Simulation summary

[HISS] MgZrIrMn [F-43m]: volume = 17.1 Å³/atom
[PET-OMAD-S (machine-learned potential)] ramsdellite TiO2 [Pnma] (remark: without LO-TO splitting): highest zone-center phonon = 843 cm-1 [experiment: TiO2 (rutile, P42/mnm): highest zone-centre phonon 826 cm⁻¹ (Raman)]
[GW (G0W0@r2SCAN)] ordered AlTe0.25Se0.25S0.5 [R3m, No. 160]: calculated band gap = 1.67 eV
[DFT (r2SCAN)] RbTaSCl4 [C2]: static dielectric constant = 6.4
[DFT (r2SCAN)] ClI2Li3 [Imm2, No. 44]: lowest optical phonon at the zone centre (negative if imaginary) = 45.76 cm⁻¹, mean electronic relative permittivity = 2.898, long-wavelength refractive index (mean over directions) = 1.702
[DFT (r2SCAN)] paramontroseite O2V, +2.4% biaxial strain in the (010) plane: longest distance from O to its first shell of neighbours = 2.104 Å, strain normal to the (010) plane = -0.418 %
[DFT (LDA)] Mg2PdPtSi4Sr2 [C222, No. 21], +1.5% biaxial strain in the (100) plane: density of states within about 0.2 eV of the Fermi level = 0.314 states/eV per atom, energy relative to the unstrained cell = 4.842 meV/atom, mean in-plane stress, positive in tension = 2.737 GPa
[B3PW91] AlBN2 [P-4m2, No. 115]: calculated band gap = 4.36 eV
[PET-MAD-S 1.6 (machine-learned potential)] ordered In0.5Ga0.5P0.25As0.75 [P3m1, No. 156], at 2 GPa: volume = 24.2 Å³/atom
[TM] Fe5Pt [Cmmm]: density of states within about 0.2 eV of the Fermi level = 0.569 states/eV per atom, spin polarisation near the Fermi level = -44.31 %, largest spin moment on one atom = 2.673 μB
[optB88-vdW] tetra-auricupride (AuCu), -2.4% uniaxial strain along [001]: volume = 15.1 Å³/atom [experiment: unstrained AuCu (P4/mmm): volume 14.39 Å³/atom (diffraction)]
[r2SCANh] ordered CaS0.5Se0.5 [R-3m, No. 166]: calculated smallest direct gap = 4.027 eV
[optPBE-vdW] AlGeSc2Si [Imm2, No. 44]: density of states within about 0.2 eV of the Fermi level = 0.514 states/eV per atom
[HSE06+D3(BJ)] AtO2Sb [Cmcm, No. 63], -1% biaxial strain in the (001) plane: energy relative to the unstrained cell = 2.874 meV/atom, mean in-plane stress, positive in tension = -2.376 GPa
[hybrid DFT (HSE06)] InNiSn [I4/mmm, No. 139]: volume = 19.3 Å³/atom
[mBEEF] MgCdS2 [P-4m2], -2.4% biaxial strain in the (001) plane: energy relative to the unstrained cell = 5.756 meV/atom, mean in-plane stress, positive in tension = -1.392 GPa
[DFT (r2SCAN)] ordered Y2In1.5Ga0.5Se [Pm, No. 6], +2.4% uniaxial strain along [010]: volume = 25.3 Å³/atom
[DFT-PBEsol] TiNiCuAl [F-43m], at 4 GPa: density of states within about 0.2 eV of the Fermi level = 0.498 states/eV per atom, mean Fermi velocity = 3.181 10⁵ m/s
[DFT (r2SCAN)] K2Se2Zn [Immm, No. 71]: highest zone-centre vibration of the computed cell = 196.5 cm⁻¹
[DFT (r2SCAN)] Ge2KLaO6 [Imm2, No. 44]: formation energy = -2.28 eV/atom
[HSE06+D3] Br [I4/m]: volume = 40.7 Å³/atom [experiment: Br (Cmce): volume 32.99 Å³/atom (170 K, diffraction)]
[r2SCAN+D3(BJ)] SeTa2 [P4/nmm, No. 129], +0.8% uniaxial strain along [100] (remark: without LO-TO splitting): highest zone-center phonon = 220 cm-1
[PET-MAD-S 1.6+D3(BJ) (machine-learned potential)] BrHIY [P63mc, No. 186]: formation energy = -1.75 eV/atom
[mBEEF] ordered BiTa0.5Nb0.5O4 [P2, No. 3]: formation energy = -2.32 eV/atom